DFT results

When hexagonal La2O3 (space group P-3m1) (+0.75% uniaxial strain along [1-100]) is calculated with r²SCAN0, the calculated band gap Eg is 6.31 eV. Measurements on unstrained La2O3 (P-3m1) find a band gap of 6.0 eV (indirect, approximate).
When trigonal In3Al3PSb5 (space group P3m1, trigonal) is calculated with PBEsol, the G_Hill is 24.16 GPa, the E_VRH is 62.55 GPa, the C11 is 85.14 GPa, the C12 is 38.31 GPa, the C13 is 26.76 GPa and the C33 is 103.1 GPa.
When Li2InAlSe2S2 (space group C2) is calculated with EV93, the directional harmonic mean hole mass ⟨1/mh*⟩⁻¹ is 0.720 m0.
We ran BLYP+D3(BJ) on GaSF (space group R3m) and found that its softest optical mode frequency at q = 0 (negative if unstable) is 105.8 1/cm.
When In2Ga3BAs6 (space group Pmm2) is calculated with AM05 (remark: doubtful: the gap is so narrow that the bands may be crossed or inverted), the calculated min. direct gap is 0.025 eV.
We ran r2SCAN on rhombohedral Co2Ag3 (space group R-3m, rhombohedral) and found that its ρ_calc is 9.787 g/cm3, its average nearest-neighbor distance is 2.733 Å, its lattice parameter a is 2.733 Å, its cell parameter along the c axis is 34.73 Å and its mean distance between the cobalt site and the 12 closest atoms is 2.747 Å.
When orthorhombic GaSc3InN5 (space group Imm2, orthorhombic) is calculated with MGGAC, the calculated band gap Eg is 1.80 eV.
When triclinic Zn2SiGePAs3 (space group P1, triclinic) is calculated with HSE06, the ΔHf is -0.28 eV/atom.
When rhombohedral YSc3C2 (space group R-3m, rhombohedral) is calculated with LDA (VWN), the D(E) averaged from about 0.4 eV below to about 0.4 eV above EF is 0.835 states/eV per atom.
When BaAgPSe3 (space group P21/m) is calculated with PBEsol, the D(E) averaged from about 0.4 eV below to about 0.4 eV above EF is 0.098 states/eV per atom.
We ran WC on Pt2Si (space group I4/mmm) and found that its D(E) averaged from about 0.2 eV below to about 0.2 eV above EF is 0.252 states/eV per atom and its Fermi-surface average of vF is 10.41 10⁵ m/s.
We ran r²SCAN+D3(BJ) on CdHgO2 (space group Pmmn) and found that its average volume per atom is 13.5 A^3/atom. Measurements on CdHgO2 (C2/m) find a volume of 15.04 Å³/atom (diffraction).